Crystal  Symmetry  System  Functional  Remark  Magnetization M [μB/atom]  lab value
L12 Fe₃Pd  Pm-3m  (111) surface plane, 8.6 Å thick film  GGA-PBE  -  2.22  -
Ni₃Ga  Pm-3m  (111) surface plane, 8.1 Å thick film  PBE+D2  -  0.20  -
thortveitite-type manganese pyrovanadate  -  -  LDA+U  not the ground state  0.91  -
FeSi (iron monosilicide)  P6₃/mmc  (10-10) surface plane, 4.8 Å thick film  GGA-PBEsol  -  0.30  -
rutile vanadium dioxide  -  (001) surface plane, 7.1 Å thick film  optB86b-vdW+U  -  0.33  -
TiAu2  I4/mmm  -  GGA-PBEsol  -  0.09  -
NiTiCl₆  R3  atomically thin sheet, layer number N = 1  rev-vdW-DF2  -  0.25  -
CoAgCuPd  P3m1  -  MS2  -  0.52  -
L12 Fe₃Pt  Pm-3m  -  r²SCAN  -  2.28  Fe0.75Pt0.25 (alloy, Fm-3m): saturation moment per atom = 2.2 μB (magnetization)
Fe2CoPd  P4/mmm  -  revPBE  -  1.93  -
L11 NiCu  -  (11-20) surface plane, 6.2 Å thick film  GGA-PBEsol  doubtful  0.17  -
YMoSe3  P3m1  -  PBE+rVV10L  -  0.24  -
Co  Fm-3m  -  GGA-PBE  -  1.68  saturation moment per atom = 1.7 μB (fcc, bulk phase value)
CdCl2-type CoCl2  R-3m  -  LDA (VWN)+U  -  1.00  -
hexagonal close-packed nickel  -  (0001) surface plane, 16.1 Å thick film  GGA-PBEsol  -  0.68  -
LaFeO₃ (lanthanum ferrite)  Pm-3m  -  GGA-PBE  -  0.55  LaFeO3 (orthorhombic perovskite, Pnma): saturation moment per atom = 0.0088 μB (single crystal, in a saturating field, weak ferromagnetic moment of canted antiferromagnet)
awaruite (Ni₃Fe)  -  (111) surface plane, 4.0 Å thick film  GGA-PBE  -  1.18  -
V4Co2Ni2SiGe3  Fmm2  -  r²SCAN  -  0.17  -
HfVS4  P2/m  sheet, 1 layer  LDA  -  0.14  -
LaMnAs  P4/nmm  (100) surface plane, 10.0 Å thick film  GGA-PBEsol  -  0.58  -
CoNiCu  -  thin film exposing the (100) face, approximately 12 Å in thickness, {0001}-oriented with respect to the parent hexagonal axes  GGA-PBEsol  -  0.73  -
TiCo  Pm-3m  (110) surface plane, 6.2 Å thick film  GGA-PBEsol  doubtful  0.01  -
FeCo₂  I4/mmm  (001) surface plane, 21.3 Å thick film  GGA-PBEsol  -  1.95  -
Hf₆NbVN₈  P2/m  -  GGA-PBEsol  -  0.02  -
bcc iron  Im-3m  -  SCAN  -  2.32  saturation moment per atom = 2.22 μB (bulk)
MnTe (manganese telluride)  Fm-3m  (110) surface plane, 7.9 Å thick film  GGA-PBEsol  not the ground state  2.25  -
VMoCo₄  C2/m  -  revPBE  -  0.55  -
InCr3O4Cl4  Pmm2  sheet, 1 layer  LDA+U  -  0.75  -
Mg2FeNiF8  Immm  -  mBJ  -  0.50  -
WVO₄  Cmmm  (100) surface plane, 13.3 Å thick film  RPBE  -  0.30  -
Ti₃CrN₄  C2/m  (010) surface plane, 4.4 Å thick film  optB88-vdW  -  0.17  -
MnFePdNi  P4mm  (110) surface, 3.8 Å film  r²SCAN  -  2.11  -